We ran r²SCAN on CaRhP (space group P63/mmc) (on the lattice of CaAuP) and found that its density of states within about 0.2 eV of the Fermi energy is 0.777 states/eV per atom and its largest single-site spin moment (m_max) is 0.000 μB. When orthorhombic CuRuW2 (space group No. 65) is calculated with LDA (VWN) (remark: doubtful), the mean Fermi speed is 4.793 10⁵ m/s. When tetragonal Cu2STe (space group No. 115) (+2.4% (100) biaxial strain, out-of-plane dimension fixed) is calculated with HSE, the calculated bandgap is 0.00 eV. When rhombohedral ZnCd2Mg2Te5 (space group No. 160) (sheared by +2.25% between the [0001] and [1-100] axes) is calculated with HSE, the calculated smallest valence-to-conduction band gap at the same k-point is 2.030 eV. We ran HSEsol on cubic InAgZr (space group No. 216) and found that its cell volume per atom is 21.9 Å³ per atom. We ran r2SCAN+SOC on trigonal Pb5Ge4Si3 (space group No. 156) and found that its cell volume per atom is 28.7 Å³ per atom. We ran GW (G0W0 from r2SCAN) on orthorhombic SnSi3 (space group No. 59) (biaxial ε_∥ = -1.5%, (010) plane) and found that its calculated bandgap is 0.76 eV. We ran r²SCAN on rhombohedral Al5P4Sb (space group No. 160) (biaxial ε_∥ = +0.5%, (0001) plane) and found that its a is 3.982 Å, its c-axis length is 48.64 Å, its density is 2.838 g/cm3, its avg. NN distance r_NN is 2.394 Å, its shortest bond length from Sb to its first coordination sphere is 2.557 Å and its longest Sb bond length in the first coordination shell is 2.652 Å. When tetragonal HfSn3O8 (space group No. 115) (pressure: 2.5 GPa) is calculated with r²SCAN (remark: without LO-TO splitting), the highest optical phonon frequency at Γ is 777 cm⁻¹. We ran SevenNet-l3i5 (machine-learned potential) on tetragonal CuZrY4 (space group No. 123) (remark: without LO-TO splitting) and found that its highest optical phonon frequency at Γ is 184 cm⁻¹. When trigonal GeSi5C5Sn (space group No. 156) is calculated with GGA-PBEsol, the lowest Γ-point phonon frequency excluding acoustic modes (imaginary reported as negative) is 64.54 cm⁻¹. When TiZr3 (space group Pm-3m) is calculated with MACE-MPA-0 (machine-learned potential), the cell volume per atom is 21.7 Å³ per atom. We ran r²SCAN on orthorhombic Mo3Ta (space group No. 71) (sheared by +1.5% between the [010] and [001] axes) and found that its lowest Γ-point phonon frequency excluding acoustic modes (imaginary reported as negative) is 164.5 cm⁻¹. We ran r²SCAN on tetragonal Al5As2Sb3 (space group No. 119) (biaxial ε_∥ = -2%, (001) plane) and found that its a is 4.147 Å, its c-axis length is 30.44 Å, its density is 4.124 g/cm3, its avg. NN distance r_NN is 2.546 Å, its shortest bond length from As to its first coordination sphere is 2.492 Å and its longest As bond length in the first coordination shell is 2.492 Å. When trigonal Zn2RbCsP2 (space group No. 164) is calculated with HSE, the calculated smallest valence-to-conduction band gap at the same k-point is 1.426 eV. When NiAs-type aluminium arsenide (space group No. 194) (biaxial ε_∥ = +2.4%, (0001) plane) is calculated with PET-MAD-S 1.6 (machine-learned potential), the cell volume per atom is 18.8 Å³ per atom. Experiment gives unstrained AlAs (F-43m) a volume of 22.67 Å³/atom (diffraction). When tetragonal ZnBa3N2O (space group No. 123) is calculated with r²SCAN, the cell volume per atom is 22.1 Å³ per atom. When tetragonal CuRhCa2N (space group No. 123) is calculated with PET-OMat-S (machine-learned potential), the cell volume per atom is 18.8 Å³ per atom. When rhombohedral Ga3In2As3P2 (space group No. 160) is calculated with r2SCANh, the calculated smallest valence-to-conduction band gap at the same k-point is 0.922 eV. We ran PBEsol+DMFT on trigonal Ti2TaSi3C6 (space group No. 156) and found that its maximum long-time d-shell magnetic moment in the paramagnetic phase is 0.130 μB, its largest instantaneous d-shell magnetic moment is 1.478 μB and its ratio of the quasiparticle effective mass to the band mass is 1.050. When trigonal Mo3TiS4Te4 (space group No. 156) (uniaxially strained by +1% along [11-20]) is calculated with HSE06+D3(BJ), the calculated bandgap is 0.00 eV. We ran r²SCAN on hexagonal Ni2TiSi (space group No. 194) (in the unit cell of ScNi2Si) and found that its intrinsic resistivity at 300 K is 61.0 μΩ cm. We ran HSE on triclinic PbSn7O12 (space group No. 1) and found that its calculated bandgap is 1.13 eV. We ran GGA-PBEsol on WC-type molybdenum monophosphide (biaxial ε_∥ = +1%, (11-20) plane) and found that its density of states within about 0.2 eV of the Fermi energy is 0.389 states/eV per atom, its mean Fermi speed is 6.243 10⁵ m/s, its intraband plasma frequency ω_p (isotropic average) is 5.513 eV, its direction-averaged ρλ is 11.07 10⁻¹⁶ Ω m², its strain-induced change in total energy is 4.190 meV/atom and its mean in-plane stress (negative in compression) is 4.751 GPa. When tetragonal PdRuZr4 (space group No. 123) is calculated with GGA-PBEsol, the intrinsic resistivity at 300 K is 29.2 μΩ cm. We ran MACE-MPA-0+D3(BJ) (machine-learned potential) on InGaSeTe (space group P3m1) (-1% biaxial strain in the (0001) plane) (remark: without LO-TO splitting) and found that its highest optical phonon frequency at Γ is 247 cm⁻¹. We ran HISS on tetragonal Al2Cu2PtIrZr2 (space group No. 115) and found that its calculated bandgap is 0.00 eV. When monoclinic Al4N3P (space group No. 8) is calculated with PET-MAD-S 1.6 (machine-learned potential), the S-wave velocity of the polycrystalline material is 5.495 km s⁻¹ and the θ_D^el is 782.0 K. We ran GGA-PBEsol on MgZn2CdTe4 (space group Pm) and found that its isotropic aggregate V_P is 3.542 km s⁻¹, its S-wave velocity of the polycrystalline material is 1.800 km s⁻¹ and its θ_D^el is 191.7 K. We ran r²SCAN on L12 Ni3Fe (space group Pm-3m) and found that its net magnetization is 1.32 μB per atom. In the lab, it shows a saturation moment per atom of 1.2 μB (Cu3Au type, 0 K, ordered state). When tetragonal AlZn2Cu (space group No. 119) is calculated with GGA-PBEsol (remark: without LO-TO splitting), the highest optical phonon frequency at Γ is 264 cm⁻¹. We ran r2SCAN+D3(BJ) on orthorhombic Y2La2O4TeSe (space group No. 38) and found that its orientationally averaged effective hole mass (harmonic average) is 0.578 mₑ, its Γ-point frequency of the computational cell's topmost phonon branch is 582.6 cm⁻¹ and its mixing energy relative to LaYO2Te and LaYO2Se in the I4mm structure is 7.079 meV/atom.